Calculated properties

Formula  Space group  System  Theory  Remark  Result  experiment
Y2Sc2Se3S  Pm  -1% biaxial strain in the (001) plane  GGA-PBEsol  without LO-TO splitting  ω_max(Γ) 338 cm⁻¹  -
Al3BP4  R3m  -  r2SCAN+rVV10  -  ΔE_f -0.5 eV atom⁻¹  -
YSc5WO12  P1  -2% (001) biaxial strain  DD-r2SCANH  -  theoretical band gap 5.4 eV  -
B2 AlRu  Pm-3m  -  AM05  -  density of states N(E) averaged over approximately E_F ± 0.4 eV 0.765 states/eV per atom  -
AgCu5  P4/mmm  -  optB88-vdW  -  volume per atom 13 Å³ per atom  -
Lu3TaO7  C2221  -  r²SCAN  -  total (electronic + ionic) dielectric constant 22  -
Cu2NiPbO4  P2/m  on the lattice of Cu2NiSnO4  PET-OMat-S (machine-learned potential)  -  lowest zone-centre optic mode frequency (negative when imaginary) 56.56 cm⁻¹  -
2H delafossite cuprous aluminate  -  (11-20) plane strained biaxially by -3.6%, remaining dimensions unchanged  r²SCAN  -  total (electronic + ionic) dielectric constant 9  unstrained CuAlO2 (R-3m): static permittivity = 9.3 (single crystal, in the basal plane, infrared reflectance and fringe fit)